Au | GGA-PBE | average volume per atom: 18.2 Å^3/atom; vs measured: volume 16.88 Å³/atom (293 K, diffraction)
rutile-type NiF2, (001) plane strained biaxially by +3%, remaining dimensions unchanged | GGA-PBEsol (remark: doubtful) | lowest optical-branch frequency at the BZ center (negative for an imaginary mode): 124.3 1/cm